orthorhombic La3MoS6 [Pmc21, No. 26] was studied in r2SCAN+rVV10, where its volume equals 22.5 Å³/atom. Sc2MoO6 [Pbca] was studied in r2SCAN, where its volume equals 11.3 Å³/atom. orthorhombic FGe2S4 [C2221, No. 20] was studied in r2SCAN+rVV10, where its volume equals 22.1 Å³/atom. Within r2SCAN, orthorhombic Ge2MnTi [Pbam, No. 55] is found to have a volume of 14.8 Å³/atom. Within r2SCAN, orthorhombic As2S2Sr5 [Cmcm, No. 63] is found to have a volume of 29.4 Å³/atom. orthorhombic AgBi3CaRhTi [Pmm2, No. 25] was studied in r2SCAN, where its volume equals 24.7 Å³/atom. monoclinic ordered Sn0.5Si0.5O2 [P21, No. 4] was studied in r2SCAN+rVV10, where its volume equals 12.0 Å³/atom. Within r2SCAN, hexagonal Ni3O19Ta7 [P63/m, No. 176] is found to have a volume of 11.7 Å³/atom. Within r2SCAN, tetragonal Cu6In [P4/mmm, No. 123] is found to have a volume of 13.6 Å³/atom. Within r2SCAN+rVV10, orthorhombic CuO6SbTi2 [Pbca, No. 61] is found to have a volume of 11.4 Å³/atom. Within r2SCAN, orthorhombic Ge3MoSr3V2 [Pmma, No. 51] is found to have a volume of 23.6 Å³/atom. Within r2SCAN, hexagonal Fe11Mo3Ti5 [P-6m2, No. 187] is found to have a volume of 13.5 Å³/atom. orthorhombic CaCoInSiV4 [Pmma, No. 51] was studied in r2SCAN, where its volume equals 17.1 Å³/atom. Within r2SCAN, monoclinic Co4FeGa [C2/m, No. 12] is found to have a volume of 11.5 Å³/atom. InGaV2O6 [Ibca] was studied in r2SCAN+U, where its volume equals 11.0 Å³/atom. Within r2SCAN+rVV10, Au2SbSe3 [C2/m] (no spin) is found to have a volume of 25.1 Å³/atom. Within r2SCAN, monoclinic O3Sc2 [C2/m, No. 12] is found to have a volume of 12.0 Å³/atom. Measurements on O3Sc2 (Ia-3) find a volume of 11.92 Å³/atom (diffraction). WOsC [P63mc] was studied in r2SCAN, where its volume equals 11.8 Å³/atom. Within r2SCAN+U, triclinic CoF6Fe [P-1, No. 2] is found to have a volume of 14.4 Å³/atom. Within r2SCAN, tetragonal C2Ta5Zr [P4mm, No. 99] is found to have a volume of 15.3 Å³/atom. tetragonal Ca5GeP2 [I4/mcm, No. 140] was studied in r2SCAN, where its volume equals 26.1 Å³/atom. orthorhombic Sn8Ti3 [Pmmm, No. 47] was studied in r2SCAN, where its volume equals 23.6 Å³/atom. trigonal Ga2MoO6 [P-31m, No. 162] was studied in r2SCAN, where its volume equals 10.0 Å³/atom. triclinic Ag5Bi3Sr [P1, No. 1] was studied in r2SCAN, where its volume equals 26.1 Å³/atom.